The (010) surface of InGaS3 in Cm (5.8 Å film) was studied in HSE06@PBE, where its calculated band gap Eg equals 2.97 eV. Experiment gives bulk InGaS3 (P61) a band gap of 2.73 eV (imaging spectroscopic ellipsometry).
a (0001)-oriented GaAlO₃ surface in R-3 (film thickness 17.9 Å) was studied in PBE, where its specific surface energy equals 0.91 J/m².
Within PBEsol, a neutral vacant Cu site (site 1 of 4) in Cu₆AlSn in Pmm2 (32-atom supercell, referenced to the pure elements) is found to have a defect formation enthalpy ΔHf of 0.76 eV.
fcc Ag was studied in PBE+D3 (remark: doubtful), where its DOS within ~0.2 eV of EF equals 0.259 states/eV per atom.
Within PBE, alpha-Ta₂C (remark: doubtful) is found to have a ⟨vF⟩ of 4.083 10⁵ m/s.
Within PBE, rutile VO2 in P42/mnm is found to have a DOS within ~0.2 eV of EF of 0.513 states/eV per atom, a spin polarization near EF of 96.55 % and a maximum site-projected spin moment of 0.839 μB.
Within vdW-DF, a (100)-oriented HfNiSi₂ surface in Pmn2₁ (film thickness 7.7 Å) is found to have a calculated band gap Eg of 0.00 eV.
The (100) surface of CoPd in C2/m (17.4 Å film) was studied in r2SCAN (remark: doubtful: it includes the strain energy of another functional's geometry), where its specific surface energy equals 1.64 J/m².
a (10-10)-oriented MnPdTe₂ surface in P-3m1 (film thickness 14.3 Å) was studied in PBEsol, where its average nearest-neighbor distance equals 2.743 Å, its geometric slab thickness excluding atomic radii equals 13.10 Å and its shortest interatomic distance equals 2.716 Å.
A nanosheet of Zn₂GeP₂Cl₂ in C2 (thickness 1 layer) was studied in PBE+D3(BJ) (remark: doubtful), where its EA equals 3.75 eV.
NbPt₂ in Immm was studied in LDA (remark: doubtful: it includes the strain energy of another functional's geometry), where its formation energy equals -0.75 eV per atom.
Within PBEsol, W in Im-3m is found to have a Poisson's ratio νH in the Hill approximation of 0.293, a polycrystalline longitudinal sound velocity of 5.251 km/s, a polycrystalline shear wave velocity of 2.843 km/s and a Debye temperature from elastic constants of 377.1 K. In the lab, it shows a Poisson's ratio of 0.28 (bulk), a longitudinal speed of sound of 5410 m/s (polycrystal, drawn), a transverse speed of sound of 2.883 km/s (297 K, isotropic average from single-crystal elastic constants) and a Debye temperature of 400 K (bcc).
Within LDA, WMoSi4 in Cmmm is found to have a DOS within ~0.4 eV of EF of 0.119 states/eV per atom.
Within LDA, a (11-20)-oriented ordered In₀.₅Ga₀.₅P₀.₅Sb₀.₅ surface in R3m (film thickness 6.4 Å) is found to have an E_vac − E_VBM of 5.02 eV.
A neutral vacant O site (site 1 of 2) in ordered In₀.₅GaAl₀.₅O₃ in R3 (40-atom supercell, referenced to the pure elements) was studied in PBEsol, where its defect formation enthalpy ΔHf equals 4.18 eV.
Within PBEsol, In substituting for Pd in Cs2PdCl4 in P4/mmm (1 in 4) is found to have a net spin magnetic moment per cell of 0.999 μB and a maximum site-projected spin moment of 0.311 μB.